As measured, Zn(NH2)2 (I41/acd) has a formation enthalpy of -38.8 kcal/mol (298 K). We ran DFT-r2SCAN on Zn(NH2)2 (I-42d) and found that its formation energy is -0.3 eV atom⁻¹.
We ran r²SCAN+rVV10 on La2GeI2 (P3m1) and found that its ρ_calc is 5.37 g/cm3 and its crystal binding energy relative to isolated atoms is 4.52 eV atom⁻¹.
We ran DFT-PBE on CrB-type LuGa and found that its atomic volume is 22 Å^3/atom.
When Li2NiO3 (C2/m) is calculated with DFT-r2SCAN, the magnetic moment per atom is 0.0 μB per atom.
When CrVO5 (Cm) is calculated with r²SCAN+U (remark: the magnetic order is undecided), the magnetic moment per atom is 0.1 μB per atom.
When SnHCl3 is calculated with VASP (PBE-MBD), the lattice energy (U) is 50.3 kJ/mol and the V_m is 82.4 cm³/mol.
We ran DFT-r2SCAN on CaP2SO9 (P2_1) and found that its atomic volume is 13 Å^3/atom.
When SrAgBi (P4/nmm) is calculated with DFT-r2SCAN, the ρ_calc is 7.49 g/cm3, the energy relative to competing phases is 39 meV atom⁻¹, the crystal binding energy relative to isolated atoms is 3.00 eV atom⁻¹ and the DOS at the Fermi level is 0.03 per eV per atom.
Experiment gives PbTiO3 (P4mm) a volume of 12.66 Å³/atom (90 K, diffraction). We ran DFT (LDA) on PTO (P4mm) and found that its atomic volume is 12 Å^3/atom.
We ran DFT-r2SCAN on EuNiC2 (Amm2) and found that its magnetic moment per atom is 1.7 μB per atom.
We ran DFT-r2SCAN on Mg2Ni3Si (R-3m) and found that its magnetic moment per atom is 0.0 μB per atom.
When LaZrPtH (P4/nmm) is calculated with DFT-r2SCAN, the atomic volume is 20 Å^3/atom.